| compound | space group | system | method | remark | result | experiment |
|---|---|---|---|---|---|---|
| GaAl2B3N6 | Amm2 | at 3 GPa | LDA | - | volume 10.3 Å³/atom | - |
| Ba2HfZrO6 | P4/mmm | - | r²SCAN | - | calculated smallest direct gap 4.029 eV | - |
| monoclinic indium disilicate | C2/m, no. 12 | -1% biaxial strain parallel to (001) | GGA-PBE | - | volume 12.4 Å³/atom | unstrained In2Si2O7 (C2/m): volume = 11.89 Å³/atom (300 K, diffraction) |
| Zr3Al3C5 | P63/mmc | - | GGA-PBE | doubtful: it includes the strain energy of another functional's geometry | formation energy -0.62 eV/atom | - |
| rhombohedral InAlSb₂ | R3m, no. 160 | - | GGA-PBE | - | elastic Debye temperature 227.9 K | - |
| orthorhombic-II hafnium oxide | - | +2% (010) biaxial strain, out-of-plane dimension fixed | HSE06@PBE | - | calculated smallest direct gap 4.991 eV | unstrained HfO2 (monoclinic, P21/c): smallest direct gap = 5.61 eV (powder, 300 K, diffuse reflectance) |
| TaVO5 | I4mm | on the lattice of TaNbO5 | PET-MAD-S 1.6 (machine-learned potential) | - | lowest optical phonon at the zone centre (negative if imaginary) -352.7 cm⁻¹ | - |
| Co3AsO7 | R3m | - | PBE+U | - | magnetic moment 0.00 μB/atom | - |
| hexagonal BaNbS₃ | P6₃/mmc, no. 194 | - | PET-OMAD-S (machine-learned potential) | - | volume 22.6 Å³/atom | - |
| rhombohedral AgAu₃O₂ | R3̄m, no. 166 | - | GW (G0W0 from PBE) | - | calculated smallest direct gap 1.863 eV | - |
| shandite Ni₃Pb₂S₂ | - | +3% (0001) biaxial strain, out-of-plane dimension fixed | GGA-PBE | - | energy relative to the unstrained cell 11.33 meV/atom; mean in-plane stress, positive in tension 3.304 GPa | - |
| tetragonal TaRuN | P4/nmm, no. 129 | - | AM05 | doubtful: it includes the strain energy of another functional's geometry | formation energy -0.75 eV/atom | - |